{"formula": "Pd2Si (palladium silicide)", "sg": "Fm-3m, no. 225", "case": "Bi on the Si site, on 1 of 8 sublattice sites", "xc": "MS-B86bl", "near-Fermi-level density of states (DOS, window half-width ≈ 0.4 eV) [states/eV per atom]": 0.508}
{"formula": "Heusler MnCo2Ge", "experiment": "ordered moment 3.25 μB (for Mn, XMCD)", "xc": "r²SCAN", "near-Fermi-level density of states (DOS, window half-width ≈ 0.4 eV) [states/eV per atom]": 0.360, "near-EF spin polarization [%]": 63.23, "highest spin magnetic moment among all atomic sites [Bohr magnetons]": 3.226}